{"compound": "M'-YTaO4", "space_group": "P2/c", "system": "at 7.5 GPa", "method": "PBE0@PBE", "calculated band gap [eV]": 6.6, "experiment": "YTaO4 (P2/c): optical gap = 5.1 eV (at an unstated temperature, from absorption and luminescence, on a powder)"}
{"compound": "LaBi2AlO6", "space_group": "R3", "method": "PW91", "calculated band gap [eV]": 2.7}
{"compound": "tetragonal VTaN", "space_group": "P4/nmm, #129", "method": "DFT (PBEsol)", "resistivity times mean free path, ρλ (in the basal plane) [10⁻¹⁶ Ω m²]": 8.706, "resistivity times mean free path, ρλ (along c) [10⁻¹⁶ Ω m²]": 26.00, "Poisson's ratio (Hill average)": 0.268, "longitudinal speed of sound in a polycrystal [km/s]": 6.610, "transverse speed of sound in a polycrystal [km/s]": 3.722, "elastic Debye temperature [K]": 548.1}
{"compound": "HfTi3O8", "space_group": "C222", "system": "+1.5% uniaxial strain along [100]", "method": "DFT (PBEsol)", "lattice constant a [Å]": 5.478, "lattice constant b [Å]": 9.782, "lattice constant c [Å]": 5.367, "density [g/cm³]": 5.197, "mean distance to the nearest neighbour [Å]": 1.943, "shortest distance from Ti to its first shell of neighbours [Å]": 1.917}
{"compound": "orthorhombic CuCoSi₂", "space_group": "Pmc2₁, #26", "system": "+1% (001) biaxial strain", "method": "DFT (PBEsol)", "volume [Å³ per atom]": 12}
{"compound": "Cs2ZrPCl", "space_group": "P-6m2", "method": "DFT (PBEsol)", "density of states within about 0.2 eV of the Fermi level [states/eV per atom]": 1.134}
{"compound": "Ga7AlN8", "space_group": "P3m1", "method": "TPSS", "calculated band gap [eV]": 2.0}
{"compound": "cubic Ti₂PbSrO₆", "space_group": "Fm3̄m, #225", "method": "MACE-MPA-0 (machine-learned potential)", "energy of formation [eV per atom]": -2.9}
{"compound": "orthorhombic LiNaO₈Cl₂", "space_group": "Amm2, #38", "method": "PET-OMat-S (machine-learned potential)", "volume [Å³ per atom]": 14}
{"compound": "trigonal Si₄C₃Ge", "space_group": "P3m1, #156", "system": "at 1.5 GPa", "method": "rev-vdW-DF2", "change in volume [%]": -1.988}
{"compound": "rhombohedral BiCo₃InS₂", "space_group": "R3̄m, #166", "system": "+3% (0001) biaxial strain", "method": "DFT (PBEsol)", "net moment [μB per atom]": 0.1}
{"compound": "orthorhombic ordered W₀.₂₅Mo₀.₇₅S₂", "space_group": "Imm2, #44", "system": "-1.5% (010) biaxial strain", "method": "optB88-vdW", "energy relative to the unstrained cell [meV/atom]": 7.053, "mean in-plane stress, positive in tension [GPa]": -4.142}
{"compound": "rhombohedral TiFe₂BaO₆", "space_group": "R3, #146", "system": "uniaxial [0001] strain of +2%", "method": "DFT (PBEsol)", "volume [Å³ per atom]": 12}
{"compound": "Nd2CuO4", "space_group": "I4/mmm", "system": "+1.5% biaxial strain in the (001) plane", "method": "DFT (PBEsol)", "strain normal to the (001) plane [%]": -0.864}
{"compound": "Ga3AlSb4", "space_group": "Pmm2", "system": "+0.75% uniaxial strain along [010]", "method": "HSE06@PBE", "calculated smallest direct gap [eV]": 0.908}
{"compound": "hexagonal La₂O₃", "system": "uniaxial [0001] strain of +2%", "method": "SevenNet-l3i5+D3(BJ) (machine-learned potential)", "energy relative to the unstrained cell [meV/atom]": 1.788, "uniaxial stress, positive in tension [GPa]": 1.782}